Benchmark for Li2GeO3 (Cmc21)

### Static dielectric constant
| source | value | notes |
|---|---|---|
| DFT (PBEsol) | 6.766 | calculated |
| HSEsol | 6.36 | calculated |
| DFT-LDA | 6.56 | calculated |
| DFT (PBE) | 7.03 | calculated |
| r2SCANh | 6.3 | calculated |
| RPBE | 7.31 | calculated |
| r2SCAN meta-GGA | 6.41 | calculated |
| HSE06+D3 | 6.18 | calculated |
| r2SCAN+D4 | 6.35 | calculated |
| HSE06 hybrid DFT | 6.5 | calculated |
| PBE0 | 6.49 | calculated |
| r2SCAN0 | 6.16 | calculated |
| revPBE | 7.28 | calculated |
| PBE+D3 | 6.71 | calculated |
| lab | 6.36 | powder, Hakki-Coleman microwave resonator |
| lab | 9.5 | - |

### Density
| source | value | notes |
|---|---|---|
| HSEsol | 3.59 g/cm³ | calculated |
| r2SCANh | 3.55 g/cm³ | calculated |
| HSE06+D3 | 3.66 g/cm³ | calculated |
| r2SCAN0 | 3.59 g/cm³ | calculated |
| HSE06 hybrid DFT | 3.5 g/cm³ | calculated |
| DFT-LDA | 3.69 g/cm³ | calculated |
| DFT (PBE) | 3.38 g/cm³ | calculated |
| r2SCAN meta-GGA | 3.53 g/cm³ | calculated |
| DFT (PBEsol) | 3.505 g/cm³ | calculated |
| r2SCAN+rVV10 | 3.57 g/cm³ | calculated |
| PBE0 | 3.51 g/cm³ | calculated |
| lab | 3.5 g/cm³ | single crystal, 293 K, ultrasonic velocity |
| lab | 3.53 g/cm³ | orthorhombic |
| lab | 3.49 g/cm³ | single crystal |

### Band gap
| source | value | notes |
|---|---|---|
| optB88-vdW | 3.63 eV | calculated |
| r2SCAN meta-GGA | 4.48 eV | calculated |
| rVV10 | 3.32 eV | calculated |
| HSE06 hybrid DFT | 5.67 eV | calculated |
| PBE0 | 6.45 eV | calculated |
| optB86b-vdW | 3.68 eV | calculated |
| DFT (PBEsol) | 3.67 eV | calculated |
| mBJ | 5.96 eV | calculated |
| PBE+D3 | 3.74 eV | calculated |
| PBEsol+D3(BJ) | 3.70 eV | calculated |
| AM05 | 3.82 eV | calculated |
| DD-r2SCANH with spin-orbit coupling | 7.75 eV | calculated |
| DFT (PBE) | 3.61 eV | calculated |
| DFT-LDA | 3.69 eV | calculated |
| lab | 6.0 eV | optical gap |

### Volume
| source | value | notes |
|---|---|---|
| DFT (PBEsol) | 10.62 Å³/atom | calculated |
| MACE-MPA-0 (machine-learned potential) | 11.13 Å³/atom | calculated |
| rVV10 | 10.87 Å³/atom | calculated |
| BLYP | 11.24 Å³/atom | calculated |
| rev-vdW-DF2 | 10.76 Å³/atom | calculated |
| r2SCAN meta-GGA | 10.56 Å³/atom | calculated |
| HSE06+D3 | 10.17 Å³/atom | calculated |
| RPBE | 11.51 Å³/atom | calculated |
| DFT-LDA | 10.09 Å³/atom | calculated |
| DFT (PBE) | 11.01 Å³/atom | calculated |
| PBE+D3(BJ) | 10.62 Å³/atom | calculated |
| vdW-DF-cx | 10.79 Å³/atom | calculated |
| PBE0 | 10.62 Å³/atom | calculated |
| HSE06 hybrid DFT | 10.62 Å³/atom | calculated |
| lab | 10.66 Å³/atom | diffraction |